Computed values

AuGa₂ (space group Fm-3m), on the lattice of AuAl2 by GGA-PBE -> DOS within ~0.2 eV of E_F 0.285 states/eV per atom, average v_F 11.41 10⁵ m/s
rock-salt TaC (space group Fm-3m), -0.5% biaxial strain in the (001) plane by r²SCAN -> V/N 11.0 Å^3/atom; vs experiment: unstrained TaC (Fm-3m): volume = 11.04 Å³/atom (diffraction)
In₂SeS (space group R3m) by rev-vdW-DF2 -> ρ_calc 5.022 g cm⁻³, mean nearest-neighbour (NN) spacing 2.609 angstrom, cell parameter a 3.975 angstrom, c-axis length 24.70 angstrom, In-site bond length averaged over the 4 nearest neighbours 2.658 angstrom
CSi₇ (space group I-42m) by GFN1-xTB (tight binding) -> V/N 18.7 Å^3/atom
antifluorite Li₂Se by GGA-PBEsol -> elastic stiffness constant C44 28.50 GPa, Poisson's ratio (Voigt–Reuss–Hill average) 0.196, longitudinal sound velocity v_l (polycrystalline) 4.930 km s⁻¹, transverse sound velocity v_t of the polycrystalline aggregate 3.032 km s⁻¹, Θ_D (elastic) 383.5 K
Sc₂GaN₃ (space group I4/mmm) by rev-vdW-DF2 -> theoretical direct gap E_g,dir 0.490 eV
TaNbC2 (space group P-6m2) by r²SCAN -> cell parameter a 3.696 angstrom, c-axis length 4.427 angstrom, ρ_calc 9.441 g cm⁻³, mean nearest-neighbour (NN) spacing 2.134 angstrom
Cu, at 1.5 GPa by PW91 -> DOS within ~0.2 eV of E_F 0.301 states/eV per atom, average v_F 11.00 10⁵ m/s, ħω_p (directional average) 8.990 eV, direction-averaged ρλ 6.735 10⁻¹⁶ Ω m²; vs experiment: Cu (Fm-3m) at ambient pressure: plasma energy = 9.3 eV (bulk, Drude parameter)
cubic BN, +0.5% biaxial strain in the (111) plane by r²SCAN -> V/N 6.0 Å^3/atom; vs experiment: unstrained BN (F-43m): volume = 5.91 Å³/atom (diffraction)
zinc-blende BP (space group F-43m), -1.5% biaxial strain in the (001) plane by GGA-PBEsol -> K_0 185 GPa; vs experiment: unstrained BP (F-43m): bulk modulus = 172 GPa
ScAlN₂ (space group P-4m2), -1% biaxial strain in the (001) plane by HSE03 -> theoretical direct gap E_g,dir 4.036 eV
B1 CaS, at 3 GPa by PBE+D3 -> V/N 21.7 Å^3/atom; vs experiment: CaS (Fm-3m) at ambient pressure: volume = 23.03 Å³/atom (diffraction)